Simulation summary

Q: What does r2SCAN0 give for a neutral Nb monovacancy (V_Nb) in NbOI₂ (P1) (32-atom cell) (remark: doubtful)?
A: The calculated widest DOS gap near the Fermi level E_F is 2.044 eV.
In experiments on NbOI2 (C2), the optical gap is 1.74 eV (nanostructure, 100 nm, optical absorption).

Task: estimate the DFT (PBEsol) result for the (11-20) surface of InGaNSb (P3m1) (3.9 Å film).
Answer: calculated band-gap energy 1.37 eV

Task: estimate the DFT (PBEsol) result for Al₃As₂Sb (P3m1).
Answer: mean atomic volume 25.0 Å³ per atom

Q: What does r2SCAN+rVV10 give for an Al-on-Pb substitution (Al_Pb) in In₄Sn₃Pb (I-42m) (1 in 4)?
A: The DOS near E_F (about ±0.4 eV) is 0.529 states/eV per atom.

Q: What does DFT (PBE) give for the (11-20) facet of CuGaAsBr (R3m) (6.1 Å film)?
A: The E_vac − E_CBM is 4.27 eV.

Q: What does HSE06@PBE give for CdMg₃S₂Se₂ (Cmm2)?
A: The calculated band-gap energy is 3.13 eV.

Q: What does DFT-LDA give for the (0001) facet of hcp Ag (P6₃/mmc) (9.4 Å film)?
A: The electron work function is 4.86 eV.
In experiments on Ag (Fm-3m), the work function is 4.7 eV (clean surface).

Task: estimate the DFT (PBE) result for rock-salt ScN.
Answer: formation energy -1.92 eV/atom
Measurements on it find a formation enthalpy of -284.5 kJ/mol (single crystal, 298 K).

Q: What does PBEsol+D3(BJ) give for the (010) facet of Mg₂ZnO₃ (Immm) (6.4 Å film)?
A: The valence band maximum below the vacuum level is 4.93 eV.

Task: estimate the rev-vdW-DF2 result for SnPtS4 (P2/m).
Answer: mean atomic volume 20.9 Å³ per atom

Task: estimate the HSEsol result for an atomically thin sheet of CdI2-type SnSe₂ (3 layers).
Answer: calculated smallest direct gap 1.515 eV
Measurements on bulk SnSe2 (CdI2 type, P-3m1) find a smallest direct gap of 1.97 eV (single crystal, 77 K, allowed direct transitions, optical absorption edge).

Q: What does DFT (PBEsol) give for MnZnO₂ (P-6m2) (remark: not the ground state)?
A: The calculated band-gap energy is 0.00 eV.

Task: estimate the r2SCAN meta-GGA result for Hf substituting for Zr in rutile-type ZrO2 (P42/mnm) (1 in 8).
Answer: calculated widest DOS gap near the Fermi level E_F 4.168 eV and calculated occupied-unoccupied gap 4.168 eV
As measured, ZrO2 (phase not stated) has a band gap of 5.8 eV (gate oxide).

Q: What does r2SCAN meta-GGA give for a F-on-O substitution (F_O) in antiperovskite Li₃OCl (1 in 8)?
A: The lattice parameter a is 3.874 angstrom, the average bond length at the dopant site (6 nearest neighbors) is 2.040 angstrom and the volume change per atom is 2.783 %.

Q: What does DFT (PBEsol) give for NaLiTaNbO₆ (R3)?
A: The D_calc is 5.868 g/cc, the avg. NN distance r_NN is 1.975 angstrom, the lattice parameter a is 5.336 angstrom, the lattice parameter c is 13.76 angstrom, the mean nearest-neighbour (NN) distance of niobium for a coordination number of 6 is 1.990 angstrom and the mean nearest-neighbour (NN) distance of tantalum for a coordination number of 6 is 1.993 angstrom.

Task: estimate the HSE06 hybrid DFT result for Ag substituting for Pd in CaPdBr6 (R-3) (1 in 4).
Answer: calculated widest DOS gap near the Fermi level E_F 0.545 eV, calculated occupied-unoccupied gap 0.260 eV, total magnetic moment per cell 1 Bohr magnetons and maximum local spin moment 0.175 Bohr magnetons

Q: What does DFT-LDA give for Sc₃In₂N₅ (C2/m) (remark: doubtful: it includes the strain energy of another functional's geometry)?
A: The formation energy is -1.41 eV/atom.

Task: estimate the DFT (PBEsol) result for the (11-20) facet of TaMoN₂ (P3m1) (4.6 Å film).
Answer: calculated band-gap energy 0.00 eV

Task: estimate the DFT (PBE) result for the (100) facet of LiCuIn₄ (I422) (10.1 Å film).
Answer: electron work function 3.72 eV

Q: What does PET-MAD-S 1.6+D3(BJ) (machine-learned potential) give for an atomically thin sheet of WMoS₂Se₂ (Cm) (1 layer)?
A: The cleavage energy is 0.45 J/m2.

Task: estimate the HSE06@PBE result for InAlAs2 (P1).
Answer: calculated widest DOS gap near the Fermi level E_F 1.317 eV and calculated occupied-unoccupied gap 1.317 eV

Q: What does MACE-MPA-0 (machine-learned potential) give for a neutral N monovacancy (V_N) (site 1 of 3) in In₂Ga₃N₅ (C2) (30-atom cell, from the pure elements)?
A: The E_f is 2.56 eV.

Task: estimate the DFT (PBE) result for a (100) surface slab of InBi (about 12 Å thick).
Answer: electron work function 4.00 eV

Q: What does PBE+D3(BJ) give for an atomically thin sheet of hexagonal GaTe (1 layer)?
A: The cleavage energy is 0.30 J/m2.

Q: What does EAM (force field) give for the (11-20) facet of FeCo₂Ni₄ (R-3m) (4.9 Å film)?
A: The γ_surf is 2.07 J/m2.

Task: estimate the mBJ result for ScNbSi₂ (Pmn2₁) (under -2.4% of biaxial strain in the (010) plane (on the ordered crystal's own axes)).
Answer: calculated occupied-unoccupied gap 0.000 eV

Q: What does MACE-MPA-0 (machine-learned potential) give for the (11-20) facet of α-LiGaO₂ (R-3m) (5.8 Å film)?
A: The γ_surf is 1.39 J/m2.

Q: What does DFT (PBEsol) give for the (100) surface of Co5Ge2Si3 (C2/m) (17.9 Å film)?
A: The electron work function is 4.77 eV.

Task: estimate the HSE06 hybrid DFT result for a S-on-Cl substitution (S_Cl) in K₂PdCl₆ (Fm-3m) (4.17% S) (remark: doubtful).
Answer: calculated widest DOS gap near the Fermi level E_F 1.190 eV

Q: What does DFT (PBEsol) give for Cd3HgTe4 (Pm-3m) (remark: doubtful: it includes the strain energy of another functional's geometry)?
A: The formation energy referenced to the Fm-3m phases of CdTe and HgTe is -0.038 meV atom⁻¹.

Q: What does DFT-LDA give for the (010) surface of Cd5HgS6 (Cm) (6.3 Å film)?
A: The calculated smallest direct gap is 1.620 eV.

Task: estimate the DFT (PBEsol) result for In₂GaN₃ (P3m1).
Answer: mean atomic volume 14.1 Å³ per atom